DFT results

* tungsten tantalum oxide WTaO₄ in P6̄m2: PBE+D3(BJ) density 9.901 g/cc, avg. NN distance rNN 2.066 Å, a 2.898 Å, c-axis lattice parameter 9.884 Å, Ta-site bond length averaged over the 6 nearest neighbours 2.063 Å
* PbSiP₂ in P3m1, -0.8% isotropic strain within the (0001) plane: PBE+D3 calculated smallest valence-to-conduction band gap at the same k-point 0.851 eV
* wurtzite-derived magnesium germanium nitride: vdW-DF-cx enthalpy of formation -0.80 eV per atom
* InAlPAs in P3m1, ε_[112̄0] = +1.5%, uniaxial: PET-MAD-S 1.6 (machine-learned potential) mean atomic volume 24.5 Å³/atom
* GeSiO₄ in Cmmm, ε_[100] = +0.8%, uniaxial: rigid-ion Morse (force field) mean atomic volume 8.9 Å³/atom
* α-cristobalite-like carbon dioxide: GGA-PBE a 4.075 Å, c-axis lattice parameter 5.659 Å, density 3.110 g/cc, avg. NN distance rNN 1.380 Å, shortest bond length from C to its first coordination sphere 1.380 Å, longest center-to-vertex distance in the C coordination polyhedron 1.431 Å [measured: CO2 (solid, Pa-3): density 1530 kg/m³ (194 K)]
* hafnium titanium carbide Hf₃TiC₄ in Pm3̄m: MACE-MPA-0 (machine-learned potential) longitudinal sound velocity vl (polycrystalline) 7.011 km s⁻¹, shear sound speed (polycrystalline) 4.275 km s⁻¹, Debye temperature from elastic constants 611.8 K
* CuMnO2 in P-1, +3% biaxial strain in the (001) plane: MACE-MPA-0 (machine-learned potential) mean atomic volume 12.9 Å³/atom [measured: unstrained CuMnO2 (C2/m): volume 11.38 Å³/atom (diffraction)]
* calcium iron fluoride CaFeF₄ in I4/mcm, -2.4% isotropic strain within the (001) plane: MACE-MPA-0 (machine-learned potential) mean atomic volume 12.8 Å³/atom
* Ge₂Au₂Te₅ in P3̄m1: GGA-PBEsol a 4.148 Å, c-axis lattice parameter 14.98 Å, density 8.756 g/cc, avg. NN distance rNN 2.869 Å
* In3GaAl4O12 in R3: GGA-PBEsol hole eff. mass (directional harmonic avg.) 2.593 m_0
* Al₂SbAs in P4̄m2: GGA-PBE conduction-band effective mass 0.11 m_0